DFT results

* titanium(IV) sulfide (space group No. 141), neutral Ti-site vacancy (VTi), supercell size: 24 atoms: DFT (PBE) theoretical E_gap (HOMO-LUMO) 0.000 eV
* TaNbV₂O₁₀ (space group No. 6), neutral O-site vacancy (v(O)) (site 8 of 8), supercell size: 28 atoms: DFT (PBE) largest single-site spin moment (m_max) 1.093 μ_B
* PdNiInSb (space group No. 31), (100) surface, d_slab = 3.6 Å: PET-OMat-S (machine-learned potential) E_surf 0.66 J/m^2
* Fe2CoAl (space group P4/mmm), neutral N interstitial, 32-atom cell, from the pure elements: SevenNet-0 (machine-learned potential) defect formation enthalpy ΔHf -0.54 eV
* Sc2CuAl (space group Fm-3m): DFT (PBEsol) density of states within about 0.4 eV of the Fermi energy 0.799 states/eV per atom
* tungsten phosphide (space group No. 187), (112̄0) surface, d_slab = 9.6 Å: PET-OMAD-S (machine-learned potential) E_surf 2.48 J/m^2
* Pt2GeSi (space group P21/m), (010) surface, 7.3 Å film: DFT (PBEsol) WF 4.82 eV
* Ba₂Pb₂Hf₂ZrTiO₁₂ (space group No. 69): DFT (PBE) atomic volume 14.2 A^3/atom
* RuPt4 (space group I4/mmm), (110) surface, 3.9 Å film: DFT (PBEsol) density of states within about 0.2 eV of the Fermi energy 1.528 states/eV per atom
* HgInAlO₄ (space group No. 8): DFT (PBE) atomic volume 12.9 A^3/atom
* tungsten disulphide, neutral S-on-W antisite (SW) in a sheet, supercell of 36 atoms, under tungsten-rich conditions: SevenNet-0 (machine-learned potential) defect formation enthalpy ΔHf 5.59 eV
* RuB2-type osmium diboride, neutral B interstitial (Bᵢ), supercell size: 24 atoms: DFT (PBEsol) largest atomic shift in the host crystal 0.171 angstrom
* cubic perovskite MgRbF₃: PBE+D3 modulus of rigidity (Hill average) 43.47 GPa, E_Hill 106.8 GPa, elastic stiffness c11 114.3 GPa, elastic stiffness c12 40.90 GPa, elastic stiffness c44 48.65 GPa, ν_VRH 0.228
* ordered WSe₁.₂₅Te₀.₇₅ (space group No. 6), neutral W-on-Te antisite (WTe) (site 2 of 3), supercell size: 24 atoms: rev-vdW-DF2 theoretical largest gap near EF 0.291 eV, theoretical E_gap (HOMO-LUMO) 0.000 eV
* Heusler TiCo₂Mn (space group No. 225), (110) surface, d_slab = 6.2 Å: PW91 density of states within about 0.2 eV of the Fermi energy 0.935 states/eV per atom, spin polarization near the Fermi level -5.55 %, largest single-site spin moment (m_max) 3.387 μ_B
* HfTi₂N₃ (space group No. 164), (101̄0) surface, d_slab = 10.6 Å: DFT (PBEsol) WF 4.07 eV
* 1T-HfSe2 (space group P-3m1): DFT (r2SCAN) theoretical largest gap near EF 0.607 eV, theoretical E_gap (HOMO-LUMO) 0.607 eV; vs measured: band gap 1.31 eV (20 K, transmittance and thermoreflectance)
* AgInS2 (space group P3m1): DFT (PBEsol) (remark: doubtful) Fermi velocity averaged over the Fermi surface 2.339 10⁵ m/s
* In₂GaAl₃N₆ (space group No. 156), Se at the N position (SeN) (site 6 of 6), 1 of 18 replaced: DFT (PBE) substitutional energy 1.80 eV
* WMoS₂Se₂ (space group No. 156), P at the S position (PS) (next to 3 Mo), -1.5% (0001) epitaxial strain, dopant fraction 1/8: PBE+D3(BJ) substitutional energy 1.74 eV
* B1 cesium fluoride, neutral Cs-site vacancy (VCs), supercell size: 32 atoms: DFT (PBEsol) total magnetic moment per cell 0.966 μ_B, largest single-site spin moment (m_max) 0.053 μ_B
* wurtzite ZnS (space group P63mc), (10-10) surface, 6.7 Å film: HSE06@PBE VBM depth below vacuum 6.86 eV; vs measured: ZnS (phase not stated): ionisation energy 7.5 eV
* IrCuAl₄ (space group No. 166), neutral H in an interstitial position (Hᵢ), supercell size: 24 atoms, reference: pure elements: DFT (r2SCAN) defect formation enthalpy ΔHf 0.41 eV
* InAlO₃ (space group No. 12): SevenNet-0+D3(BJ) (machine-learned potential) E_f -2.37 eV/atom